At the HSE06 hybrid DFT level, tetragonal Ag4 Br5 Na1 in #139 shows a volume of 25.1 Å³ per atom.

According to HSE06 hybrid DFT, Li2MgHfSe4 in P2/m has a volume of 20.2 Å³ per atom.

At the B1WC level, chalcopyrite silver gallium telluride shows a volume of 29.6 Å³ per atom. Experimentally, it has a volume of 29.51 Å³/atom (diffraction).

At the DFT (PBEsol) level, trigonal Cd4 Hg1 S6 Zn1 in #156 shows a volume of 23.9 Å³ per atom.

According to PET-OMAD-S (machine-learned potential), tetragonal Al5 P4 Sb1 in #119 has a volume of 22.0 Å³ per atom.

According to DFT (PBEsol), RhAg2 in I4/mmm has a volume of 15.5 Å³ per atom.

According to r2SCAN meta-GGA, chalcopyrite zinc tin nitride in #122 has a volume of 13.5 Å³ per atom.

According to DFT (PBEsol), orthorhombic Ag2 Se1 Te2 Ti1 in #36 has a volume of 27.7 Å³ per atom.

According to vdW-DF-C09, cubic Cd3 O4 Sr1 in #221 has a volume of 14.0 Å³ per atom.

According to AM05, MgO in P3m1 has a volume of 12.3 Å³ per atom. Experiment gives MgO (Fm-3m) a volume of 9.35 Å³/atom (300 K, diffraction).

At the DFT (PBEsol) level, tetragonal Ru1 Zr2 in #139 shows a volume of 18.5 Å³ per atom.

According to r2SCAN meta-GGA, trigonal Be5 Mg1 S4 Te2 in #156 has a volume of 18.5 Å³ per atom.

According to r2SCAN meta-GGA, tetragonal Ag1 Cu1 Se4 Si1 Zn1 in #82 ((100) plane strained biaxially by +1%) has a volume of 22.8 Å³ per atom.

According to PET-MAD-S 1.6 (machine-learned potential), trigonal Ag2 Fr1 Rb1 Te2 in #164 has a volume of 37.0 Å³ per atom.

According to r2SCAN meta-GGA, orthorhombic Cl1 Cs1 O2 in #63 has a volume of 23.1 Å³ per atom.

According to PET-MAD-S 1.6 (machine-learned potential), monoclinic Cd3 Pb1 S6 Sn2 in #6 has a volume of 23.1 Å³ per atom.

According to rigid-ion Morse (force field), rhombohedral nickel stannate (NiSnO3) in #148 (under uniaxial strain of -2.25% in the [11-20] direction) has a volume of 11.2 Å³ per atom.

According to PET-OMat-S (machine-learned potential), rhombohedral N2 Zr3 in #166 (pressure: 4.5 GPa) has a volume of 14.3 Å³ per atom.

At the r2SCAN meta-GGA level, tetragonal Au3 Cd1 Zr2 in #123 shows a volume of 19.4 Å³ per atom.

According to r2SCAN meta-GGA, defect chalcopyrite cadmium thioaluminate in #82 has a volume of 22.7 Å³ per atom. Experiment gives CdAl2S4 (I-4) a volume of 22.82 Å³/atom (diffraction).

At the HSE06 hybrid DFT level, orthorhombic Si2 Ta1 W1 in #38 shows a volume of 14.6 Å³ per atom.

At the MACE-MPA-0 (machine-learned potential) level, rhombohedral Gd1 I6 In2 Rb1 in #146 shows a volume of 51.0 Å³ per atom.

At the HSE06 hybrid DFT level, ErPdBi in F-43m shows a volume of 24.5 Å³ per atom.

According to PET-OMat-S (machine-learned potential), tetragonal La1 Mg1 Y1 in #107 has a volume of 31.2 Å³ per atom.